Simulation summary

formula  symmetry  functional  volume [Å³/atom]  experimental value
Cs2Ag2TiS4  #132  optB86b-vdW  27.1  volume 27.35 Å³/atom (153 K, diffraction)
Ba2YbTaO6  #225  B3LYP  15.2  volume 14.77 Å³/atom (diffraction)
rhombohedral LAO  -  RPBE  11.4  volume 11.05 Å³/atom (diffraction)
calcite-type cobalt(II) carbonate  -  PET-OMATPES (a learned potential that was trained on r2SCAN), at its own relaxed structure and not DFT's  9.3  volume 9.39 Å³/atom (diffraction)
stannite CZTSe  -  BLYP  25.6  volume 22.93 Å³/atom (diffraction)
Ni3P  I-4  LDA  10.2  volume 10.98 Å³/atom (diffraction)
cubic europium difluoride  -  r2SCAN  16.3  volume 16.23 Å³/atom (diffraction)
hexagonal lanthanum(III) bromide  -  vdW-DF2  34.1  volume 30.98 Å³/atom (diffraction)
NaSi3BO8  #2  PBE+D3  11.4  volume 11.33 Å³/atom (diffraction)
monoclinic NiP2  C2/c  r2SCAN-L  14.9  volume 14.50 Å³/atom (diffraction)
Li2In2SiSe6  #9  vdW-DF3-opt2  25.1  volume 25.07 Å³/atom (296 K, diffraction)
D03-ordered triiron aluminide  -  PBEsol  11.3  -
gamma'-molybdenum monocarbide  -  revPBE  10.6  -
LuIr2  #227  HSEsol  16.9  volume 17.30 Å³/atom (diffraction)
Cs2HgSe2  Pbam  HSE06+D3  38.7  volume 39.83 Å³/atom (100 K, diffraction)
Heusler Ni2VSn  -  rVV10  14.1  volume 13.74 Å³/atom (diffraction)
PrNi5  #191  PBE+D3  13.8  volume 14.12 Å³/atom (diffraction)
hexagonal lanthana  -  SCAN  16.3  La2O3 (Ia-3): volume 18.62 Å³/atom (diffraction)
olivine-type cadmium orthogermanate  -  optB88-vdW  14.0  volume 13.54 Å³/atom (diffraction)
europium(II,III) sulfide  #220  PBE0  22.4  volume 22.14 Å³/atom (diffraction)
Heusler Ni2HfAl  Fm-3m  PBEsol  13.7  -
EuB6  Pm-3m  PBEsol, at 300 K with vibrations, on the crystal relaxed again in that  10.2  volume 10.51 Å³/atom (diffraction)
TlTiO(PO4)  Pna21  r2SCANh  13.8  volume 13.72 Å³/atom (293 K, diffraction)
alpha-lithium zinc phosphate  -  r2SCAN+rVV10  11.7  volume 11.97 Å³/atom (diffraction)